| compound | symmetry | system | method | remark | result | experimental value |
|---|---|---|---|---|---|---|
| As2S3 | - | two-dimensional crystal | MACE-MPA-0 (machine-learned potential) | - | formation enthalpy -0.13 eV atom⁻¹ | - |
| ScNi2Al3 | No. 164 | - | GGA-PBEsol | - | cell volume per atom 14.3 Å3/atom | - |
| hcp Ni | P63/mmc | (0001) surface, 8.0 Å film | GGA-PBEsol | - | density of states within about 0.2 eV of the Fermi energy 1.971 states/eV per atom; spin polarisation in the vicinity of the Fermi level -83.12 %; max. atomic spin moment ms 0.720 μB | - |
| monoclinic HfO2 | P21/c | (010) surface, 7.8 Å film | HSE | - | calculated minimum direct band gap 3.004 eV | bulk HfO2 (monoclinic, P21/c): smallest direct gap 5.61 eV (powder, 300 K, diffuse reflectance) |
| GeSiO3 | No. 148 | two-dimensional crystal, 1-layer | rev-vdW-DF2 | - | electron affinity (EA) 1.84 eV | - |
| LaCI | - | neutral iodine vacancy in a sheet, 24-atom supercell, referenced to the pure elements | GGA-PBEsol | - | formation energy E_f 2.76 eV | - |
| cubic VC | - | substitutional scandium on the vanadium site, 1/16 substitution | r²SCAN | doubtful | substitution energy E_sub 0.21 eV | - |
| In3PAsSb | Imm2 | (100) surface, 8.7 Å film | r²SCAN | - | surface energy 0.52 J m⁻² | - |
| LiSbTe2 | No. 164 | (10-10) slab, 7.4 Å thin film | HSE | - | VBM depth below vacuum 5.42 eV | - |
| Hf4ZrTiN6 | Cm | Nb substituting for Hf (site 1 of 4), 25% Nb | r²SCAN | - | lattice parameter a 16.31 angstrom; cell length b 3.168 angstrom; c lattice constant 5.516 angstrom; ⟨d⟩ from the doped site to its 6 NNs 2.258 angstrom; per-atom volume change ΔV/V0 -1.165 % | - |
| ordered Ge0.25Si0.75 | No. 42 | substitutional phosphorus on the silicon site (next to 1 Ge and 3 Si), 16.7% P doping | GGA-PBE | - | lattice parameter a 3.846 angstrom; cell length b 9.527 angstrom; c lattice constant 9.692 angstrom; ⟨d⟩ from the doped site to its 4 NNs 2.379 angstrom; per-atom volume change ΔV/V0 -1.359 % | - |
| Cd2PI | No. 160 | (11-20) slab, 6.5 Å thin film | PBE+D3 | - | surface energy 0.42 J m⁻² | - |